Simulation summary

According to PBE, Ga2AlPAs2 (Imm2, No. 44) has an average electron effective mass of 0.07 m₀.

According to PBE, zinc silicon nitride (R-3m, No. 166) has a calculated band gap of 2.31 eV.

At the r²SCAN level, potassium tetrafluorocuprate(II) (C2/m, No. 12) shows a calculated band gap of 1.20 eV.

At the RPBE level, zinc-blende AlP (F-43m) (-4.5% uniaxial strain along [110]) shows an εs of 10.3. When unstrained AlP (F-43m) is measured, the static permittivity is 9.8 (compilation).

According to r²SCAN, trisilver arsenide (Pmm2, No. 25) ((001) plane strained biaxially by +1%) has a largest As–ligand distance in the first coordination shell of 3.018 Å and a strain perpendicular to the (001) plane of -1.384 %.

According to r²SCAN, Ta3GeO8 (I-42m, No. 121) (remark: doubtful) has a N(E) within ~0.4 eV of EF of 0.329 states/eV per atom.

At the PBEsol level, AuTlTe2 (I-4m2) (-0.75% biaxial strain in the (001) plane) shows a lowest zone-center optical phonon frequency (negative if imaginary) of 40.62 cm^-1.

At the PBEsol level, gallium sesquiselenide (R-3c, No. 167) shows a mass density of 5.870 g/cm3, an average distance from each atom to its closest neighbor of 2.527 Å, a length of lattice vector a of 6.486 Å, a lattice parameter c of 17.54 Å and a mean bond length between the Se site and its 4 nearest neighbours of 2.599 Å.

At the TPSS level, Ti2HfCN2 (P3m1, No. 156) ((0001) biaxial strain, ε∥ = +2%, ε⊥ = 0) shows a N(E) within ~0.2 eV of EF of 0.376 states/eV per atom.

At the AM05 level, Cr (Im-3m) shows an elastic modulus C44 of 114.9 GPa, a Voigt-Reuss-Hill Poisson ratio ν_VRH of 0.296, a vL (polycrystal) of 7.938 km s⁻¹, an aggregate shear-wave velocity VS of 4.273 km s⁻¹ and a Debye temperature from elastic wave velocities of 636.0 K. In experiments on it, the C44 is 100 GPa (bcc, single crystal, 300 K, adiabatic), the Poisson's ratio is 0.21 (bcc), the longitudinal speed of sound is 6.608 km/s (polycrystal, 293 K), the transverse speed of sound is 4.005 km/s (polycrystal, 293 K) and the Debye temperature is 630 K (calorimetric, low-temperature limit).

According to PET-OMat-S (machine-learned potential), RuAl2 (I4/mmm, No. 139) (under 10 GPa) has a lowest zone-center optical phonon frequency (negative if imaginary) of 269.0 cm^-1.

According to PBEsol, an ultrathin sheet of CdPSe3 (strained +1% along both in-plane axes) (remark: without LO-TO splitting) has a top zone-centre optical mode of 460 cm^-1.